First-principles data

r2SCAN run on Ca₂ScAlO₅ (Ima2) finished: atomic volume = 12.7 Å³/atom
r2SCAN run on LiCu₆O₈F (R3m) finished: atomic volume = 10.9 Å³/atom
r2SCAN+D4 run on Hf₂ZrSe₆ (P3̄m1) finished: atomic volume = 25.8 Å³/atom
r2SCAN+U run on RbLaF₄ (R3̄m) finished: atomic volume = 19.1 Å³/atom; vs measured: RbLaF4 (Pnma): volume = 16.84 Å³/atom (295 K, diffraction)
r2SCAN run on Rb₃CuF₆ (P2₁/c) finished: atomic volume = 17.9 Å³/atom
r2SCAN run on Tl₂GeO₃ (P2₁2₁2₁) finished: atomic volume = 19.4 Å³/atom
r2SCAN run on Rb3Ta5O14 (P-62m) finished: atomic volume = 14.8 Å³/atom
r2SCAN run on TaPd₁₀Cu₄ (C2/m) finished: atomic volume = 14.3 Å³/atom
r2SCAN+U run on K2Ni2Si2O7 (C2/m) finished: atomic volume = 13.8 Å³/atom
HSEsol run on LaAlF6 (R-3m) finished: atomic volume = 11.2 Å³/atom
r2SCAN run on Cu₂CdZrO₄ (P2/c) finished: atomic volume = 14.2 Å³/atom
r2SCAN run on orthorhombic rhodium monosilicide finished: atomic volume = 13.7 Å³/atom; vs measured: RhSi (P21/c): volume = 13.04 Å³/atom (diffraction)